DFT results

WO3 (Pm-3m); DFT (PBEsol); volume 14 Å³ per atom [lab value: WO3 (P21/c): volume = 13.22 Å³/atom (diffraction)]
half-Heusler LuNiSb, +3.6% (111) biaxial strain; DFT (PBEsol); lowest optical phonon at the zone centre (negative if imaginary) 145.8 cm⁻¹
Ba2LaRuO6 (R-3), at a pressure of 5 GPa; RPBE; theoretical band gap 0.3 eV
HgSiO3 (C2/m), using the HgGeO3 cell parameters; DFT (PBEsol) (remark: doubtful: the gap is so narrow that the bands may be crossed or inverted); theoretical smallest direct gap 0.135 eV
cubic CaTiO$_3$ (#221); DFT (PBE) (remark: without LO-TO splitting); top optical phonon 559 cm⁻¹
full-Heusler LiIrGa$_2$, -1.5% (001) biaxial strain; BLYP; density of states within about 0.2 eV of the Fermi level 0.437 states/eV per atom; mean Fermi velocity 7.252 10⁵ m/s; energy relative to the unstrained cell 1.361 meV/atom; mean in-plane stress, positive in tension -0.724 GPa
hexagonal AlB$_2$ (#191); DFT (r2SCAN); energy of formation 0.0 eV per atom [lab value: formation enthalpy = -67 kJ/mol (hexagonal)]
tetragonal PbZnO$_2$ (#129), under biaxial strain of +3% in the (001) plane, other dimensions fixed; DFT (PBEsol) (remark: doubtful: the gap is so narrow that the bands may be inverted); hole mass (harmonic mean over directions) 0.777 m_e
monoclinic HfGeSiO$_6$ (#3); DFT (r2SCAN); mean distance from the Hf site to its 4 nearest neighbours 1.927 Å
orthorhombic NaLiGa$_2$Se$_4$ (#20), +1% [010] uniaxial strain; B3LYP; theoretical band gap 3.2 eV
Ga2BAs3 (Imm2), -2% biaxial strain in the (010) plane; DFT (PBE); longest distance from As to its first shell of neighbours 2.474 Å; strain normal to the (010) plane 1.022 %
Heusler MnPd$_2$Sb; DFT-LDA; density of states within about 0.2 eV of the Fermi level 0.453 states/eV per atom; mean Fermi velocity 5.210 10⁵ m/s; spin polarisation near the Fermi level -16.46 %; largest spin moment on one atom 3.855 μB [lab value: ordered moment = 4.4 μB (for Mn, magnetic and neutron diffraction study)]
rhombohedral Sc$_2$OSeTe (#160); r2SCAN+rVV10; density of states within about 0.2 eV of the Fermi level 0.105 states/eV per atom
trigonal Pb$_3$GeSn$_2$ (#156), 6 GPa; DFT (r2SCAN); density of states within about 0.2 eV of the Fermi level 0.148 states/eV per atom
tetragonal HfZr$_2$TiSe$_8$ (#111); MACE-MPA-0 (machine-learned potential) (remark: without LO-TO splitting); top optical phonon 242 cm⁻¹
Ni3B (Pnma), +1.2% uniaxial strain along [010]; DFT (r2SCAN); density of states within about 0.4 eV of the Fermi level 0.835 states/eV per atom; energy relative to the unstrained cell 0.875 meV/atom; uniaxial stress, positive in tension 2.516 GPa
GeSb$_2$Te$_4$, sheet, ε$_{biax}$ = +0.75% in plane; DFT (PBEsol) (remark: doubtful); ionization potential 4.6 eV
rhombohedral SnBiSbTe$_4$ (#160); rSCAN (remark: doubtful: it includes the strain energy of another functional's geometry); energy of formation -0.2 eV per atom
hexagonal WPb$_2$ (#180); MACE-MPA-0 (machine-learned potential); lowest optical phonon at the zone centre (negative if imaginary) 37.79 cm⁻¹
tetragonal Sn$_2$Pb$_3$Ge$_5$ (#119); PET-OMat-S (machine-learned potential) (remark: without LO-TO splitting); top optical phonon 200 cm⁻¹
tetragonal FeCo$_3$PtNi$_3$ (#99), +1% [001] uniaxial strain; PET-OMat-S (machine-learned potential); energy relative to the unstrained cell 0.522 meV/atom; uniaxial stress, positive in tension 1.431 GPa
monoclinic Ge$_3$SiO$_8$ (#12), under +1.5% shear between [100] and [010]; DFT (PBEsol); mean electron mass 0.29 electron masses
cubic perovskite CsCaBr$_3$ (#221), 1.5 GPa; DFT (r2SCAN); lattice constant a 5.603 Å; density 3.896 g/cm³; mean distance to the nearest neighbour 3.034 Å; shortest distance from Br to its first shell of neighbours 2.802 Å; longest distance from Br to its first shell of neighbours 2.802 Å; change in volume -5.635 % [lab value: CsCaBr3 (Pm-3m): density = 3.72 g/cm³ (Eu2+-doped); CsCaBr3 (Pm-3m) at ambient pressure: a = 5.69 Å]
trigonal SrMg$_2$N$_2$ (#164), -2.4% (0001) biaxial strain; DFT (PBE); strain normal to the (0001) plane 1.354 %